Simulation summary

Compound  Space group  System  Method  Remark  Result  measured
NiSn3  P63/m  -  r²SCAN  -  calculated band gap 0.0 eV  -
Ti$_2$TlC MAX phase  -  Si$_{\mathrm{C}}$ defect, 1 in 8  PET-OMat-S (machine-learned potential)  -  substitution energy 2.8 eV  -
CaSeO3  P21/c  In substituting for Se, 1 in 8  HSE  -  lattice constant a 6.417 Å; lattice constant b 6.743 Å; lattice constant c 8.275 Å; mean distance from the doped site to its 3 nearest neighbours 2.059 Å; change in volume per atom 0.856 %  -
intermetallic Au$_8$Ag$_3$Ga$_2$  Cmmm, #65  neutral V$_{\mathrm{Ag}}$ defect (10-fold site), 26-atom cell, from the pure elements  SG4  doubtful: it includes the strain energy of another functional's geometry  defect formation energy 0.9 eV  -
Cs$_2$KNiF$_6$ (cesium potassium nickel fluoride)  Fm$\bar{3}$m, #225  Sr$_{\mathrm{Cs}}$ defect, 1 in 8  HSE  -  density of states within about 0.4 eV of the Fermi level 0.070 states/eV per atom; spin polarisation near the Fermi level -100 %; net spin moment of the cell 7 μB; largest spin moment on one atom 2.092 μB  -
Sn5S6Se4  C2/m  sheet, 2 layers  HSE06+D3  -  ionization potential 6.8 eV  -
(110)-oriented intermetallic VMn$_2$Ga surface  Fm$\bar{3}$m, #225  6.1 Å film  r²SCAN  doubtful  work function 4.4 eV  -
LiMgN  F-43m  -  evGW0@r²SCAN  -  calculated band gap 3.8 eV  LiMgN (alloy, Fm-3m): band gap = 3.2 eV (photoacoustic spectroscopy)